Crystal; Space group; Case; Method; Remark; Result; measured
hexagonal LiCsSe2; P63/mmc; -; PBE+D4; -; calculated band gap E_g 1.05 eV; -
trigonal Co2Ir; P-3m1; -; DFT-PBE; not the ground state; calculated band gap E_g 0.00 eV; -
rhombohedral Nb3Ta2C5; R-3m; (0001) in-plane biaxial strain of +1%; DFT-PBE; -; "lattice constant a 3.199 Å; unit-cell edge length c 38.53 Å; volumetric mass density 10.22 g/cm^3; average nearest-neighbour interatomic distance 2.242 Å; smallest first-neighbour distance of niobium 2.244 Å; longest Nb–X distance (X = first-shell neighbor) 2.265 Å"; -
monoclinic Mn2K7RbO6; C2/m; -; DFT-r2SCAN; -; magnetic moment per atom 0.00 μB per atom; -
monoclinic Ti8Si5Ge3; Cm; pressurized to 4 GPa; revTPSS; -; volume 14.6 Å³ per atom; -
rhombohedral Co7Mo3Nb2Al; R3m; -; DFT-PBE; -; "DOS within ~0.4 eV of E_F 1.219 states/eV per atom; spin polarisation of the electronic states near the Fermi level -5.68 %; maximum local spin moment 1.113 Bohr magnetons"; -
cubic double perovskite ReCaBa2O6; -; pressurized to 3 GPa; MACE-MPA-0 (machine-learned potential); -; volume 14.9 Å³ per atom; ReCaBa2O6 (Fm-3m) at ambient pressure: volume = 14.66 Å³/atom (diffraction)
Ba2HgGa2O6; R-3m; -; PBE+D3; -; E_f -1.75 eV atom⁻¹; -